DFT results

Crystal, Space group, System, Method, Remark, Result, measured
KNa2Cl3, "Immm, no. 71", uniaxially strained by +2% along [100], DFT (PBEsol), -, lattice constant a 4.154 Å; lattice constant b 5.886 Å; lattice constant c 12.22 Å; density 2.127 g/cm³; mean distance to the nearest neighbour 2.827 Å; shortest distance from K to its first shell of neighbours 2.943 Å, -
wurtzite indium mononitride, -, +1.5% [11-20]/[0001] shear strain, DFT (PBEsol), -, lowest optical phonon at the zone centre (negative if imaginary) 83.70 cm⁻¹, -
Rb2NaBiF6, P4/mmm, -, PET-MAD-S 1.6 (machine-learned potential), -, elastic constant C44 9.27 GPa, -
chromic anhydride, "Ama2, no. 40", (010)-plane biaxial strain: -0.8%, PBE+D3(BJ), -, volume 14.4 Å³ per atom, unstrained CrO3 (Ama2): volume 14.71 Å³/atom (diffraction)
MnFe2Ni2, I4mm, -, DFT (PBE), -, density of states within about 0.2 eV of the Fermi level 1.279 states/eV per atom; spin polarisation near the Fermi level 5.09 %; largest spin moment on one atom 2.325 μB, -
PbSrHfSnO6, "Pmmm, no. 47", P = 3 GPa, vdW-DF-cx, -, mean electron effective mass 0.48 electron masses, -
SiGeN2O, "Cc, no. 9", uniaxially strained by +2% along [100], DFT (PBE), doubtful, hole mass (harmonic mean over directions) 3.663 m_e, -
rock-salt hafnium(IV) carbide, -, -, revPBE, -, density of states within about 0.2 eV of the Fermi level 0.137 states/eV per atom, -
MoSiC2, "P-4m2, no. 115", -, PET-MAD-S 1.6 (machine-learned potential), -, volume 11.7 Å³ per atom, -
alpha-trizinc divanadate, -, (100)-plane biaxial strain: +0.8%, DFT (PBE), doubtful, mean electron effective mass 3.43 electron masses, -
FeSi-type ruthenium monosilicide, "P213, no. 198", -, DFT (PBEsol), -, volume 12.9 Å³ per atom, -
ZnGeO2, "C2/m, no. 12", -, rev-vdW-DF2, -, volume 12.0 Å³ per atom, -
LaNi2P2, "I4/mmm, no. 139", -, DFT (PBE), -, volume 15.5 Å³ per atom, volume 15.47 Å³/atom (diffraction)
NbWAl6, "P4/mmm, no. 123", P = 12 GPa, r2SCAN meta-GGA, -, lowest optical phonon at the zone centre (negative if imaginary) 140.4 cm⁻¹, -
ordered HgS0.5Se0.5, "P3m1, no. 156", -, PET-MAD-S 1.6 (machine-learned potential), without LO-TO splitting, highest zone-center phonon frequency 262 cm⁻¹, -
cubic barium zirconium oxide, "Pm-3m, no. 221", -, BLYP, -, volume 15.6 Å³ per atom, volume 14.73 Å³/atom (diffraction)
ordered KIn1.5Ga1.5, "R3m, no. 160", -, PET-MAD-S 1.6 (machine-learned potential), without LO-TO splitting, highest zone-center phonon frequency 187 cm⁻¹, -
PbSi9, "I-4, no. 82", -, HSE06@PBE, -, computed smallest direct gap 1.587 eV, -
Ti4V3MoN4, "Pmm2, no. 25", (010)-plane biaxial strain: +3%, DFT-LDA, -, density of states within about 0.4 eV of the Fermi level 0.769 states/eV per atom, -
Mn2PtNi9, "P4/mmm, no. 123", -, DFT (PBE), -, formation energy -0.09 eV per atom, -
Pb3Sn2Se2Te3, "I4mm, no. 107", P = 6 GPa, r2SCAN meta-GGA, -, volume 28.6 Å³ per atom, -
Ba2SnTiO6, "Fm-3m, no. 225", -, SevenNet-l3i5 (machine-learned potential), -, formation energy -2.65 eV per atom, -
tungstia, "P1, no. 1", "(001) plane strained biaxially by -2.25%, remaining dimensions unchanged", MACE-MPA-0 (machine-learned potential), doubtful, "energy relative to the unstrained cell 12.49 meV/atom; mean in-plane stress, positive in tension -5.649 GPa", -
La2ScGaO6, P4/mmm, -, DFT (PBE), doubtful: it includes the strain energy of another functional's geometry, formation energy -2.94 eV per atom, -